With r2SCAN+U, we obtain for inverse trirutile Cr2TeO6 a total magnetic moment per atom of 0.00 μ_B/atom. With r2SCAN+rVV10, we obtain for Cs2SnGeBr6 (space group P2_1/m, no. 11) a total magnetic moment per atom of 0.00 μ_B/atom. With r2SCAN+rVV10, we obtain for CaInSn3Sb3 (space group Pm-3m, no. 221) a spectral width of the hyperbolic region of 0.00 eV, a CIELAB chroma of 5, a color coordinate L* of 91, an a* (+ red, − green) of 0.00, a CIE 1976 colour parameter b* of 5 and a minimum plasma energy over polarizations of 5.89 eV. Calculations on IrSbTe (space group P2_13, no. 198) with r²SCAN yield a volume of 22.3 Å³/atom. Calculations on Na2Pt(BO3)2 (space group R-3, no. 148) with r²SCAN yield an enthalpy of formation of -1.94 eV/atom. Calculations on KI2O5F (space group Pc, no. 7) with r2SCAN, for one domain at 0 K yield an abs(d_33) of 22.3 pC/N. Calculations on LuPd2Au (space group I-4m2, no. 119) with r²SCAN yield a ρ of 14.00 g/cc, an energy relative to the most stable decomposition products of 46 meV per atom, an energy of cohesion of 4.86 eV/atom and a DOS at E_F of 0.28 per eV per atom. Calculations on Li3P2 (space group Immm, no. 71) with GGA-PBEsol yield a volume of 14.8 Å³/atom. With r2SCAN+rVV10, we obtain for SnGeS2 (space group Pmn2_1, no. 31) a highest hole effective mass in any crystal direction of 2.53 m_e, a vertical energy spacing from the valence band edge to the next band below of 0.45 eV, a minimum interband spacing to the next-higher band over near-edge electron states of 0.50 eV, a minimum energy spacing between the highest and second-highest valence bands near the band edge of 0.11 eV, an electron effective mass along the lightest in-plane direction of 0.30 m_e and an intralayer anisotropy factor of m_e* (largest/smallest) of 1.4. With r²SCAN, we obtain for CsRbAu (space group C2/m) a volume of 56.4 Å³/atom. With r2SCAN with independent particles and G0W0's gap, at long wavelengths, we obtain for Ba2TiSnO6 (space group Amm2) a long-wavelength birefringence in the independent-particle approximation of 0.039 and a zero-frequency IPA refractive index n(0) of 2.05. Calculations on Hg4In7 (space group P4/mmm) with r²SCAN yield a ρ of 9.18 g/cc, an energy of cohesion of 1.68 eV/atom and a DOS at E_F of 0.417 per eV per atom. With r²SCAN, we obtain for SrRu2P2 (space group I4/mmm, no. 139) an enthalpy of formation of -1.04 eV/atom. Calculations on Re3AlSi3B2 (space group Amm2, no. 38) with r²SCAN yield an enthalpy of formation of -0.08 eV/atom. With a learned potential, quasi-harmonic to first order, on a structure that the potential relaxed and DFT didn't, we obtain for epsilon-FeO(OH) (space group Pmn21) a coefficient of linear thermal expansion parallel to c at 300 K (machine learning force field) of 6.1 10⁻⁶/K. Experiment gives it a linear thermal expansion coefficient of 8.7 10⁻⁶/K (give or take 2.3, at 300 K, by x-ray diffraction under pressure). Calculations on CsTi2Sb2H (space group P4/mmm, no. 123) with r2SCAN+rVV10 yield a volume of 25.0 Å³/atom. Calculations on alpha-stannous sulfide (space group Pnma, no. 62) with r²SCAN yield a computed lowest direct bandgap of 1.31 eV. When SnS (Pnma) is measured, the smallest direct gap is 1.23 eV (20 K, photoreflectance). Calculations on Li4(BH4)Cl3 (space group P31c, no. 159) with r²SCAN yield a volume of 14.1 Å³/atom. With r2SCANh, we obtain for Ba2InTaO6 (barium indium tantalate) (space group Fm-3m, no. 225) a computed band gap E_g of 5.70 eV. Calculations on NaBaSi2O6 (space group Fm-3m, no. 225) with r²SCAN yield a max. atomic moment of 0.16 μB, a saturation magnetisation μ_0M_s of 0.12 T, an unsigned degree of spin polarisation at E_F of 98 % and a ferromagnetic stabilization energy relative to the lowest competing magnetic order of 6 meV per magnetic atom. With r²SCAN, we obtain for MgPd5Se (space group P4/mmm, no. 123) a volume of 16.0 Å³/atom. Calculations on KAg3S2 (space group P-3m1, no. 164) with r²SCAN yield a total magnetic moment per atom of 0.00 μ_B/atom. With r²SCAN, we obtain for Ni3CuN (space group Pm-3m) a volume of 10.1 Å³/atom. With r²SCAN, we obtain for Lu4RuOs (space group P4/mmm) a total magnetic moment per atom of 0.00 μ_B/atom. With r²SCAN, we obtain for CsYZnSe3 (space group Cmcm, no. 63) an enthalpy of formation of -1.67 eV/atom. Calculations on BaSnH (space group P2_1/m, no. 11) (gap: G0W0, wavelength: 1064, thickness: 500) with r²SCAN yield a computed Kane energy parameter of the lowest vertical band-to-band transition of 0.02 eV. With r²SCAN, we obtain for RbScCl2F2 (space group P4/mmm, no. 123) a computed band gap E_g of 4.85 eV. Calculations on YRh6Ge4 (space group P-6m2) with r²SCAN yield a ρ of 9.80 g/cc, an energy relative to the most stable decomposition products of -37 meV per atom, an energy of cohesion of 5.53 eV/atom and a DOS at E_F of 0.35 per eV per atom. Calculations on LiRaP (space group P4/nmm, no. 129) with an independent-particle absorption spectrum (r2SCAN+rVV10, shifted to HSE06's gap) yield a photovoltaic efficiency limit for an absorber thickness of 100 nm of 15.1 %, a birefringence (λ = 589 nm) of 0.050, a refractive index at a wavelength of 589 nm of 3.21 and a computed absorption onset offset E_onset − E_g of 0.01 eV. Calculations on Ce2ON2 (space group P-3m1, no. 164) with r²SCAN yield a ρ of 7.36 g/cc, an energy relative to the most stable decomposition products of 8 meV per atom and an energy of cohesion of 6.30 eV/atom. With GGA-PBEsol, we obtain for SrPd3Zn2 (space group P6/mmm, no. 191) a computed band gap E_g of 0.00 eV. With r²SCAN, we obtain for Li5Si2 (space group R-3m, no. 166) an enthalpy of formation of -0.28 eV/atom.